hexagonal BaMnO<sub>3</sub> in No. 185 by DFT (PBEsol) -> cell length a 9.834 Å, unit cell dimension c 4.892 Å, ρ 5.843 g/cm3, average nearest-neighbour interatomic distance 2.072 Å, shortest bond length from Ba to its first coordination sphere 2.778 Å, first-shell Ba bond distance (max.) 2.871 Å; vs lab value: a = 9.847, c = 4.808 Å (diffraction); BaMnO3 (β, hexagonal, P63/mmc): density 6.07 g/cm³ (pycnometry)